Calculated properties

Task: estimate the DFT (r2SCAN) result for rhombohedral Ag3 As2 Na3 (R-3m, rhombohedral) (+3.6% uniaxial strain parallel to [1-100]).
Answer: average volume per atom 23 A^3/atom

Q: What does DFT (r2SCAN) give for Rh (Fm-3m) (+2.4% uniaxial strain along [111])?
A: The average volume per atom is 14 A^3/atom.
In the lab, unstrained Rh (Fm-3m) shows a volume of 13.75 Å³/atom (diffraction).